Calculations on TaVAl6 in P4/mmm with PET-OMAD-S (machine-learned potential) yield a volume of 15.0 Å³ per atom. Calculations on Mg6Zr3Sc5 in Amm2 (Amm2 ordered phase, 62% dissimilar pairs) with DFT-r2SCAN yield a volume of 23.3 Å³ per atom. Calculations on Hf3GeSn2 in P3m1 with DFT-r2SCAN yield a volume of 28.1 Å³ per atom. Calculations on AgCu2GaTe4 in I-42m ((001)-plane biaxial strain: +1%) with MACE-MPA-0 (machine-learned potential) yield a volume of 28.8 Å³ per atom. With r²SCAN+D3(BJ), we obtain for NpOI in P4/nmm a volume of 24.7 Å³ per atom. When it is measured, the volume is 25.14 Å³/atom (diffraction). Calculations on CaRhO6Br in P312 ((0001)-plane biaxial strain: -1.2%) with DFT-r2SCAN yield a volume of 12.2 Å³ per atom. With DFT-HSE06, we obtain for pyrochlore calcium pyrotantalate ((001)-plane biaxial strain: +2%) a volume of 13.3 Å³ per atom. In the lab, unstrained Ca2Ta2O7 (Fd-3m) shows a volume of 12.67 Å³/atom (diffraction). Calculations on CuWS4 in P2/c (at 2 GPa) with PET-MAD-S 1.6 (machine-learned potential) yield a volume of 17.6 Å³ per atom. With PET-MAD-S 1.6+D3(BJ) (machine-learned potential), we obtain for C4H6Cl10Ge4 in P-1 a volume of 19.3 Å³ per atom. With BEEF-vdW, we obtain for La2Cu2Se5 in P42/m a volume of 26.1 Å³ per atom. Calculations on Ca2V2Ni11Pd in I4/mmm with SevenNet-0 (machine-learned potential) yield a volume of 12.9 Å³ per atom. Calculations on MgAg2GeS4 in I-42m with AM05 yield a volume of 22.1 Å³ per atom. With DFT-r2SCAN, we obtain for Mg4SSe2Te in I-42m a volume of 26.9 Å³ per atom. Calculations on zirconium trisulfide in Cmcm (P = 3 GPa) with r²SCAN+D3(BJ) yield a volume of 19.9 Å³ per atom. With WC, we obtain for MgIn2SnN4 in Pmm2 a volume of 14.5 Å³ per atom. With DFT-PBEsol, we obtain for TaTi2Si3C6 in P3m1 a volume of 11.8 Å³ per atom. Calculations on CsRbBrI in P4/mmm (-3% uniaxial deformation along [100]) with r²SCAN+D4 yield a volume of 50.0 Å³ per atom. With PET-OMat-S (machine-learned potential), we obtain for Zr4Fe7Ge6 in Im-3m a volume of 14.7 Å³ per atom. With r²SCAN+D3(BJ), we obtain for P8S9 in R-3m a volume of 18.2 Å³ per atom. With DFT-PBEsol, we obtain for zinc metatitanate in R-3 (R-3 ordered phase, 38% dissimilar pairs) a volume of 10.4 Å³ per atom. With r²SCANh, we obtain for SC16 gallium(III) arsenide in Pa-3 ((001)-plane biaxial strain: +0.8%) a volume of 21.2 Å³ per atom. When unstrained GaAs (F-43m) is measured, the volume is 22.59 Å³/atom (diffraction). With PET-OMAD-S (machine-learned potential), we obtain for Hg5Al2 in C2/c a volume of 22.0 Å³ per atom. With DFT-PBEsol, we obtain for Ti4Mo3 in C2/m ((100)-plane biaxial strain: +3%) a volume of 16.0 Å³ per atom. Calculations on Ag5Ge in Amm2 with DFT-r2SCAN yield a volume of 17.4 Å³ per atom. With r²SCAN-L, we obtain for RhPt3 in Pm-3m a volume of 15.3 Å³ per atom. Calculations on rock-salt cadmium(II) sulfide in Fm-3m with MACE-MPA-0 (machine-learned potential) yield a volume of 20.9 Å³ per atom. In the lab, CdS (F-43m) shows a volume of 24.81 Å³/atom (diffraction). With PET-MAD-S 1.6 (machine-learned potential), we obtain for AgAu5In4Sb4 in P-1 (P = 3 GPa) a volume of 23.1 Å³ per atom. Calculations on La2NiO4 in Cmce with DFT-r2SCAN yield a volume of 13.6 Å³ per atom. Experiment gives it a volume of 13.46 Å³/atom (diffraction). Calculations on tetragonal TiIr with DFT (LDA) yield a volume of 14.3 Å³ per atom. Experiment gives it a volume of 15.21 Å³/atom (diffraction). Calculations on ferroelectric perovskite cadmium titanium oxide in Pna21 with DFT-PBEsol yield a volume of 11.0 Å³ per atom. In the lab, CdTiO3 (Pna21) shows a volume of 11.03 Å³/atom (diffraction). Calculations on niobia in Pbam with DFT-r2SCAN yield a volume of 17.1 Å³ per atom. Experiment gives Nb2O5 (C2/c) a volume of 11.91 Å³/atom (diffraction). With HISS, we obtain for Y3Sc3Al2N8 in R3m (+1.5% uniaxial deformation along [1-100]) a volume of 11.7 Å³ per atom.